Calculated properties

La2Y2O4TeSe (space group Amm2), -2% biaxial strain in the (001) plane by DFT-r2SCAN (remark: without LO-TO splitting) -> top zone-centre optical mode 599 cm-1
YPd₅Ga (space group P4/mmm) by PET-OMAD-S (machine-learned potential) (remark: without LO-TO splitting) -> top zone-centre optical mode 237 cm-1
CoTeI (space group Pmmn), uniaxial [100] strain of +2.4%, laterally clamped by r2SCAN+rVV10 (remark: without LO-TO splitting) -> top zone-centre optical mode 251 cm-1
Sr₃Ga₂SnSi (space group Imm2) by DFT-PBEsol (remark: without LO-TO splitting) -> top zone-centre optical mode 274 cm-1
Ta2Nb3N5 (space group P-6m2) by DFT-PBEsol (remark: without LO-TO splitting) -> top zone-centre optical mode 626 cm-1
Cd5ZnSSe5 (space group R3), +1% biaxial strain in the (0001) plane by DFT-PBEsol (remark: without LO-TO splitting) -> top zone-centre optical mode 267 cm-1
NaZr₂BiTe₂ (space group R3̄m), pressurized to 1.5 GPa by PET-OMAD-S (machine-learned potential) (remark: doubtful: it relaxed to a cell whose proportions differ from the given one's by over 8%; without LO-TO splitting) -> top zone-centre optical mode 220 cm-1
Ba5Ta4O15 (space group P-3m1) by DFT-PBEsol (remark: without LO-TO splitting) -> top zone-centre optical mode 850 cm-1
K2CuIrH6 (space group P-3m1) by MACE-MPA-0 (machine-learned potential) (remark: without LO-TO splitting) -> top zone-centre optical mode 1886 cm-1
ZnS (space group P3m1), -0.5% biaxial strain in the (10-10) plane by Stillinger-Weber (force field) (remark: without LO-TO splitting) -> top zone-centre optical mode 476 cm-1 [expt.: unstrained ZnS (F-43m): highest zone-centre phonon = 278 cm⁻¹ (at 16 K, by Raman scattering)]
Ba₂SrAs₂ (space group P3̄m1), (0001)-plane biaxial strain: +0.75% by PET-OMAD-S (machine-learned potential) (remark: without LO-TO splitting) -> top zone-centre optical mode 140 cm-1
Cu₂CdHfSe₂Te₂ (space group Fmm2), (001)-plane biaxial strain: -0.5% by DFT-PBEsol (remark: without LO-TO splitting) -> top zone-centre optical mode 229 cm-1